Computed values

Formula, Symmetry, System, Method, Result, lab value
ordered TiPtGe0.5Si0.5, "R3m, #160", "P on the Si site (P_Si), substitution level 1/4", PBEsol, a-axis length 4.155 Å; cell parameter along the c axis 20.36 Å; average bond length at the dopant site (4 nearest neighbors) 2.525 Å; change in average atomic volume -0.114 %, -
rutile vanadium dioxide, "P42/mnm, #136", -, PBE, a-axis length 4.584 Å; cell parameter along the c axis 2.838 Å; ρ_calc 4.619 g cm⁻³; average nearest-neighbor distance 1.922 Å; min. internuclear distance 1.922 Å, "a = 4.54 Å (rutile, X-ray diffraction), density 4.65 g/cm³ (tetragonal, theoretical density)"
ordered Sn0.125Si0.875C, "R3m, #160", -, PBEsol, a-axis length 3.140 Å; cell parameter along the c axis 61.85 Å, -
indium monotelluride (InTe), "I4/mcm, #140", "Sb on the In site (Sb_In) (10-fold site), substitution level 1/16", PBEsol, a-axis length 8.163 Å; cell parameter along the c axis 7.183 Å; average bond length at the dopant site (10 nearest neighbors) 3.395 Å; change in average atomic volume -2.042 %, -
ordered W0.75Mo0.25Se2, "Pmm2, #25", -, PBE+D3(BJ), a-axis length 3.280 Å; cell length b 12.77 Å; cell parameter along the c axis 5.683 Å, -
γ-germanium nitride, -, -, PBEsol, a-axis length 8.230 Å; ρ_calc 6.528 g cm⁻³; average nearest-neighbor distance 1.924 Å; average distance between Ge and its 4 nearest neighbours 1.961 Å, "a = 8.213 Å (γ, spinel), density 6.57 g/cm³ (γ, spinel)"
NaLuS2, R-3m, -, LDA, a-axis length 3.807 Å; cell parameter along the c axis 19.40 Å; ρ_calc 5.364 g cm⁻³; average nearest-neighbor distance 2.686 Å; min. internuclear distance 2.642 Å, "a = 3.885, c = 19.87 Å (α-NaFeO2 type, X-ray diffraction)"
chalcopyrite CuAlSe2, I-42d, -, PBEsol, a-axis length 5.562 Å; cell parameter along the c axis 11.04 Å, "a = 5.617, c = 10.92 Å (chalcopyrite, 298 K)"
Cu2H, "C2/m, #12", -, r2SCAN, a-axis length 4.517 Å; cell length b 2.610 Å; cell parameter along the c axis 4.599 Å, -
ZrAl3, C2/m, "Ta substituting for Zr, 1 in 8", r2SCAN, a-axis length 5.628 Å; cell length b 5.628 Å; cell parameter along the c axis 9.026 Å; average bond length at the dopant site (12 nearest neighbors) 2.862 Å; change in average atomic volume -1.300 %, -
ordered Hf0.25Zr0.25Ti0.5N, "P-1, #2", -, r2SCAN, a-axis length 3.124 Å; cell length b 5.367 Å; cell parameter along the c axis 5.420 Å, -
Bi3Se4, "R-3m, #166", -, PBE+D3(BJ), a-axis length 4.323 Å; cell parameter along the c axis 36.74 Å; ρ_calc 7.900 g cm⁻³; average nearest-neighbor distance 2.912 Å; mean layer spacing 12.24 Å, "a = 4.23, c = 40.5 Å (rhombohedral, related to tetradymite, hexagonal axes, electron diffraction)"
C2SiW, "R3m, #160", "Ga on the Si site (Ga_Si), 14.3% Ga-doped", r2SCAN, a-axis length 3.137 Å; cell parameter along the c axis 16.64 Å; average bond length at the dopant site (4 nearest neighbors) 2.065 Å; change in average atomic volume 1.548 %, -
Fe2Ni3, "R-3m, #166", -, PBEsol, a-axis length 2.468 Å; cell parameter along the c axis 30.38 Å; ρ_calc 8.944 g cm⁻³; average nearest-neighbor distance 2.463 Å; min. internuclear distance 2.462 Å, -
Be, P63/mmc, -, PBE, a-axis length 2.277 Å; cell parameter along the c axis 3.571 Å; ρ_calc 1.866 g cm⁻³; average nearest-neighbor distance 2.217 Å; min. internuclear distance 2.217 Å, "a = 2.286, c = 3.583 Å (hcp, 291 K), density 1848 kg/m³, or 1.848 g/cm³ (standard conditions)"
simple cubic germanium, -, -, r2SCAN, a-axis length 2.678 Å, -
Pt2GeSi, P21/m, -, PBEsol, a-axis length 5.656 Å; cell length b 3.644 Å; cell parameter along the c axis 6.039 Å; ρ_calc 13.10 g cm⁻³; average nearest-neighbor distance 2.440 Å; lattice angle β of the conventional cell 90.33 deg, -
ordered In0.25Ga0.25Al0.5As0.5Sb0.5, "Pm, #6", "Cd on the Al site (Cd_Al) (next to 3 As and 1 Sb), (001) biaxial strain ε_∥ = +1.2% (ordered-cell indexing), 1 of 8 sublattice sites", PBE, a-axis length 7.501 Å; cell length b 4.358 Å; cell parameter along the c axis 7.550 Å; average bond length at the dopant site (4 nearest neighbors) 2.742 Å; change in average atomic volume 0.741 %, -
Ti4Nb3Al9, P4/mmm, "V substituting for Ti (site 2 of 3), 1 in 8", PBEsol, a-axis length 5.575 Å; cell parameter along the c axis 8.157 Å; average bond length at the dopant site (12 nearest neighbors) 2.786 Å; change in average atomic volume -0.650 %, -
boron nitride (BN), -, "Si on the B site (Si_B) in a sheet, substitution level 1/16", r2SCAN, a-axis length 2.513 Å; thickness t measured between outermost atomic centres 1.129 Å; average bond length at the dopant site (3 nearest neighbors) 1.702 Å; relative change in area per atom 0.934 %, -
Al2PAs, R3m, -, LDA, a-axis length 3.910 Å; cell parameter along the c axis 19.16 Å, -
cubic indium germanate, -, "Sb on the Ge site (Sb_Ge), substitution level 1/8", r2SCAN, a-axis length 9.838 Å; average bond length at the dopant site (6 nearest neighbors) 1.971 Å; change in average atomic volume 3.099 %, -
TiZrTe4, P2/m, -, rev-vdW-DF2, a-axis length 6.577 Å; cell length b 3.838 Å; cell parameter along the c axis 6.689 Å; ρ_calc 6.387 g cm⁻³; average nearest-neighbor distance 2.810 Å; lattice angle β of the conventional cell 90.18 deg, "c = 6.55 Å (X-ray diffraction, on the paper's own axes)"
dimolybdenum nitride (Mo2N), "P63/mmc, #194", -, PBE, a-axis length 2.868 Å; cell parameter along the c axis 10.21 Å, -
ordered Sn0.25Ge0.375Si0.375, "P3m1, #156", -, PBEsol, a-axis length 4.097 Å; cell parameter along the c axis 13.46 Å, -
full-Heusler TaFe2Al, Fm-3m, "Co substituting for Fe, 1 in 16", PBEsol, a-axis length 5.848 Å; average bond length at the dopant site (8 nearest neighbors) 2.539 Å; change in average atomic volume 0.087 %, -
AuIn5Ni2Pd2, "Pm, #6", -, PBEsol, a-axis length 5.381 Å; cell length b 4.392 Å; cell parameter along the c axis 7.705 Å; lattice angle β of the conventional cell 90.13 deg, -
galena (PbS), Fm-3m, "Ga substituting for Pb, 1 in 16", r2SCAN, a-axis length 5.938 Å; average bond length at the dopant site (6 nearest neighbors) 2.817 Å; change in average atomic volume -1.846 %, -
ThCl4, I41/amd, -, r2SCAN, a-axis length 8.540 Å; cell parameter along the c axis 7.601 Å; ρ_calc 4.479 g cm⁻³; average nearest-neighbor distance 2.731 Å; min. internuclear distance 2.731 Å, "a = 8.473, c = 7.468 Å (tetragonal), density 4.59 g/cm³ (288 to 298 K)"
CMo2N2Nb, "P-6m2, #187", "B on the C site (B_C), substitution level 1/4", PBEsol, a-axis length 2.901 Å; cell parameter along the c axis 8.460 Å; average bond length at the dopant site (6 nearest neighbors) 2.198 Å; change in average atomic volume 0.581 %, -
selenium (Se), "C2, #5", -, PBE+D3(BJ), a-axis length 7.030 Å; cell length b 4.060 Å; cell parameter along the c axis 5.136 Å; ρ_calc 5.368 g cm⁻³; average nearest-neighbor distance 2.445 Å; average distance between Se and its 2 nearest neighbours 2.445 Å, "Se (α, blue, hexagonal, P3121): density 4.79 g/cm³ (293 K)"
half-Heusler ScNiSb, F-43m, "Pt substituting for Ni, 1 in 16", PBEsol, a-axis length 6.052 Å; average bond length at the dopant site (8 nearest neighbors) 2.689 Å; change in average atomic volume 1.031 %, -